formula; space group; theory; finite-temperature volume V at 300 K (MLIP, vibrations included) [Å³/atom]; experiment
Hf2Pt2SnGe; R3m; a learned potential, at 300 K with vibrations, on a structure that the potential relaxed and DFT didn't; 20.13; -
T′-lanthanum cuprate; I4/mmm; a learned potential, at 300 K with vibrations, on a structure that the potential relaxed and DFT didn't; 14.32; La2CuO4 (Cmce): volume 13.63 Å³/atom (diffraction)